Simulation summary

Compound & Space group & System & Method & Theoretical band gap [eV] & lab value \\
\hline
Hf3MoNb2N6 & P-3m1 & - & WC & 0.00 & - \\
GaInO3 & C2/m & - & DFT-PBE & 1.51 & band gap 3.3 eV (β-Ga2O3 type, approximate) \\
Zr2CoCu & Pm & [001] axis strained uniaxially by -1.5% & DFT (LDA) & 0.00 & - \\
TiW & Cmmm & - & PW91 & 0.00 & - \\
3R-MoS2 & R3m & - & GW (G0W0@PBE) & 1.13 & - \\
NbPt2Si3 & Pmc21 & - & optB88-vdW & 0.00 & - \\
m-Li2ZrO3 & - & +1% equibiaxial strain in (001), other strain components zero & DFT-PBEsol & 3.84 & unstrained Li2ZrO3 (C2/c): smallest direct gap 5.5 eV (powder, UV-vis diffuse reflectance) \\
NaLaTi2O6 & P4/mmm & applied [100]–[001] shear of +5.4% & PBEsol0 & 4.05 & - \\
Al3As2Sb & P3m1 & constrained to the Ga3As2Sb lattice & PBE0 & 1.99 & - \\
Ga2InBN4 & P-6m2 & - & RPBE & 0.00 & - \\
TaTiCN & R3m & - & WC & 0.00 & - \\
Cs2LiLuCl6 & R-3m & [11-20] axis strained uniaxially by -1.2% & DFT-PBE & 5.18 & - \\
BiVC2 & R3m & - & DFT-PBE & 0.21 & - \\
anti-CdCl2-type Cs2O & R-3m & - & hybrid DFT (HSE06) & 1.93 & band gap 2.0 eV (approximate) \\
BiGaS3 & R3c & - & DFT-PBEsol & 0.87 & - \\
ordered ZnSn0.5Ge0.5O3 & R3 & -0.75% isotropic strain within the (10-10) plane & DFT-PBE & 1.43 & - \\
Si4CGe3 & Amm2 & +3% uniaxial strain along [100], other dimensions held & DFT-PBE & 0.00 & - \\
GeSiN2O & Cc & pressure: 6 GPa & PBE0 & 6.12 & - \\
SiC & P3m1 & +1.12% shear strain between [0001] and [1-100] & HSE06@PBE & 2.61 & unstrained SiC (2H): band gap 3.33 eV (low temperature) \\
rock-salt GdBi & - & +1.6% equibiaxial strain in (111), other strain components zero & DFT-PBEsol & 0.00 & - \\
HfZr2SnSe8 & Cm & - & r2SCAN+D3(BJ) & 0.37 & - \\
LaAl2GaO6 & R3 & constrained to the InAl2GaO6 lattice & hybrid DFT (HSE06) & 6.16 & - \\
ordered CdS0.5Se0.5 & P3m1 & - & PBE0 & 2.46 & - \\
1T-TaSe2 & - & pressure: 2 GPa & r2SCAN+rVV10 & 0.00 & TaSe2 (phase not stated) at ambient pressure: band gap 0 eV (a metal, no gap) \\